Simulation summary

ZnCr2O4 (space group Fd-3m) (spins alternating (001) planes) was studied in PBE+U, where its net spin moment equals 0.0 Bohr magnetons per atom. iron (Fe) (space group Im-3m, cubic) (in the ferromagnetic phase) was studied in PBEsol, where its net spin moment equals 2.1 Bohr magnetons per atom. Experimentally, Fe (Im-3m) has a saturation moment per atom of 2.22 μB (magnetization). Ca2OsO4 (space group Cmce, orthorhombic) was studied in rSCAN, where its net spin moment equals 0.3 Bohr magnetons per atom. An atomically thin sheet of WVTe4 (in the WMoTe4 lattice) was studied in PBEsol, where its net spin moment equals 0.1 Bohr magnetons per atom. Li2MnTa2O7 (space group Cmcm, orthorhombic) was studied in r²SCAN, where its net spin moment equals 0.0 Bohr magnetons per atom. NiFe7N2 (space group P4/mmm, tetragonal) was studied in HSE06, where its net spin moment equals 2.1 Bohr magnetons per atom. MnVAsP (space group P3m1, trigonal) (at p = 6 GPa) was studied in WC, where its net spin moment equals 0.3 Bohr magnetons per atom. copper iron selenide (CuFeSe2) (space group P3m1, trigonal) was studied in LDA, where its net spin moment equals 0.9 Bohr magnetons per atom. Within PBE, Ti4FePb2 (space group I4/mcm) is found to have a net spin moment of 0.0 Bohr magnetons per atom. Within LDA, VSn2S3Se3 (space group P3m1, trigonal) is found to have a net spin moment of 0.1 Bohr magnetons per atom. cementite (Fe3C) (space group Pnma) (+1% uniaxial strain along [001]) was studied in LDA, where its net spin moment equals 1.5 Bohr magnetons per atom. Experimentally, unstrained Fe3C (cementite, Pnma) has a saturation moment per atom of 1.2 μB (291 K, average per Fe atom at 18 C). L12 MnPt3 (space group Pm-3m, cubic) was studied in PBE, where its net spin moment equals 1.1 Bohr magnetons per atom. Measurements on it find a saturation moment per atom of 1.01 μB (Cu3Au type, 0 K, ordered state). Within vdW-DF-cx, ordered MnSe0.25Te0.75 (space group Pmm2, orthorhombic) (under +1.8% shear between [100] and [001]) is found to have a net spin moment of 0.0 Bohr magnetons per atom. RuIrCo (space group Imm2) was studied in PBE, where its net spin moment equals 0.3 Bohr magnetons per atom. LiMnF3 (space group P6322) was studied in HSE06 (remark: not the ground state), where its net spin moment equals 1.0 Bohr magnetons per atom. TiAlI6 (space group R3, rhombohedral) was studied in LDA+U, where its net spin moment equals 0.1 Bohr magnetons per atom.